{"compound": "orthorhombic Cs3NaGe4", "space_group": "Pnma", "method": "HSE06", "volume [A^3/atom]": 38.7}
{"compound": "tetragonal yttrium vanadate", "space_group": "P4/nbm", "method": "r²SCAN", "volume [A^3/atom]": 11.7, "experimental value": "YVO4 (I41/amd): volume = 13.28 Å³/atom (diffraction)"}
{"compound": "tetragonal Cu3BeO4", "space_group": "P42/mmc", "method": "HSE06", "volume [A^3/atom]": 9.8}
{"compound": "tetragonal FeCoIr2", "space_group": "P4mm", "method": "r²SCAN", "volume [A^3/atom]": 12.9}
{"compound": "In2SbTe2", "space_group": "P-3m1", "method": "r2SCAN+rVV10", "volume [A^3/atom]": 30.2}
{"compound": "triclinic FeInHf2O6", "space_group": "P-1", "method": "r2SCAN+U", "volume [A^3/atom]": 14.7}
{"compound": "cubic thorium monotelluride", "space_group": "Fm-3m", "method": "r2SCAN+rVV10", "volume [A^3/atom]": 31.2, "experimental value": "ThTe (Pm-3m): volume = 28.02 Å³/atom (diffraction)"}
{"compound": "monoclinic sodium tetratungstate", "space_group": "C2/m", "system": "nonmagnetic calculation", "method": "r²SCAN", "volume [A^3/atom]": 13.5}
{"compound": "orthorhombic CaMn2F6", "space_group": "Pbcn", "method": "r2SCAN+U", "volume [A^3/atom]": 13.0}
{"compound": "monoclinic YCo3Ti2N4", "space_group": "C2/m", "method": "r²SCAN", "volume [A^3/atom]": 11.2}
{"compound": "Au2RuO6", "space_group": "C2/m", "method": "r²SCAN", "volume [A^3/atom]": 18.1}
{"compound": "orthorhombic Y2Cr3Sn5", "space_group": "Pmma", "method": "r²SCAN", "volume [A^3/atom]": 22.5}